In5GaTe2Se4 (space group P3m1), under biaxial strain of +3.6% in the (0001) plane
functional: PBE+D3(BJ)
theoretical band gap: 0.2 eV

SnGe2SeTe2 (space group P3m1), shear strain of +5.4% between the [0001] and [1-100] directions
functional: HSE06@PBE
theoretical band gap: 0.3 eV

delafossite AgTaN2, under biaxial strain of -1% in the (0001) plane
functional: r²SCAN
theoretical band gap: 1.1 eV

InB3N4 (space group P-43m)
functional: LDA
theoretical band gap: 3.4 eV

Cd2BeSe3 (space group P3m1)
functional: r2SCANh
theoretical band gap: 2.1 eV

CrSBr, sheet, +2.4% uniaxial strain in its plane, at right angles to a shortest lattice vector
functional: HSE
theoretical band gap: 1.6 eV

BaLaCo2O6 (space group P4/mmm), spin-polarized, FM
functional: LDA+U
theoretical band gap: 0.0 eV

MoSSe, two-dimensional crystal
functional: GGA-PBE
theoretical band gap: 1.6 eV

cubic barium titanate, under biaxial strain of +2.4% in the (110) plane
functional: GW (G0W0 from PBE)
theoretical band gap: 2.8 eV
lab value: unstrained BaTiO3 (Pm-3m): band gap 3.41 eV (thermal gap from high-temperature equilibrium conductivity (above 600 C), conductivity minimum vs PO2)

GaAlAsSb (space group P3m1), pressure: 1.5 GPa
functional: GW (G0W0 from PBE)
theoretical band gap: 0.8 eV

rhombohedral bismuth selenide
functional: GW (G0W0 from PBE)
theoretical band gap: 0.4 eV
lab value: band gap 0.3 eV (rhombohedral, single crystal)

Ru3Ni5Ge2Si2 (space group P3m1)
functional: GGA-PBEsol
theoretical band gap: 0.0 eV

CdMg2ZnS3Se (space group Cm), under biaxial strain of +1.2% in the (001) plane
functional: PBE0@PBE
theoretical band gap: 3.7 eV

InGaAlN3 (space group Cm)
functional: RPBE
theoretical band gap: 1.4 eV

HfTiO4 (space group Pmmm), +1.5% uniaxial strain along [010]
functional: PBE0
theoretical band gap: 4.1 eV
lab value: HfTiO4 (orthorhombic, Pbcn): optical gap 3.42 eV (nanostructure, nanocrystalline sputtered film, allowed indirect transition, optical transmission)

Ga2InP3 (space group P3m1), -2.25% (0001) biaxial strain, out-of-plane dimension fixed
functional: GW (G0W0 from PBE)
theoretical band gap: 1.7 eV

Zn2SeTe (space group P3m1)
functional: GGA-PBE
theoretical band gap: 0.4 eV
lab value: ZnSe0.5Te0.5 (alloy, F-43m): band gap 2.3 eV

MgPbO2 (space group P4mm), in the MgSnO2 lattice
functional: LDA
theoretical band gap: 1.7 eV

ordered CdSe0.8Te0.2 (space group I-4m2)
functional: PBEsol0
theoretical band gap: 1.8 eV
lab value: CdSe0.8Te0.2 (alloy, P63mc): band gap 1.56 eV (film, optical absorption)

Mn2Fe5Pt (space group Amm2)
functional: GGA-PBE
theoretical band gap: 0.0 eV

AlB2-type NbB2 (space group P6/mmm), +1.5% uniaxial strain along [1-100]
functional: r²SCAN
theoretical band gap: 0.0 eV
lab value: unstrained NbB2 (AlB2 type, P6/mmm): band gap 0 eV (a metal, no gap)

Pb2HgI6 (space group P3m1)
functional: GLLB-SC
theoretical band gap: 1.9 eV

Hf2ZrSSe5 (space group P3m1), under biaxial strain of +1.6% in the (0001) plane
functional: GW (G0W0 from PBE)
theoretical band gap: 1.1 eV

HfTi2GeO8 (space group Imm2), in the HfSn2GeO8 lattice
functional: HSE
theoretical band gap: 2.7 eV

Mg2SnGeO6 (space group R3), under biaxial strain of -2% in the (11-20) plane
functional: PBE+D3(BJ)
theoretical band gap: 2.3 eV

AgTe2Se (space group I4/mmm), under uniaxial strain of -4.5% in the [001] direction, other dimensions fixed
functional: r²SCAN
theoretical band gap: 0.0 eV

W2AuAl5 (space group P4/mmm), under biaxial strain of +0.5% in the (001) plane
functional: GGA-PBEsol
theoretical band gap: 0.0 eV

B3As2Sb (space group Cc)
functional: PBE0@PBE
theoretical band gap: 2.2 eV

fluorite magnesium fluoride (space group Fm-3m), ε_[110] = -3%, uniaxial
functional: GGA-PBE
theoretical band gap: 6.2 eV
lab value: unstrained MgF2 (P42/mnm): optical gap 11.8 eV (single crystal, approximate one-photon absorption edge)

TlAg2PS4 (space group I-42m)
functional: GGA-PBE
theoretical band gap: 1.5 eV

GeTiCSn (space group Pmm2), on the lattice of GePbCSn
functional: GGA-PBEsol
theoretical band gap: 0.0 eV

AuSn2 (space group I4/mmm), under biaxial strain of -3.6% in the (001) plane
functional: GGA-PBE
theoretical band gap: 0.0 eV
lab value: unstrained AuSn2 (Pbca): band gap 0 eV (a metal, no gap)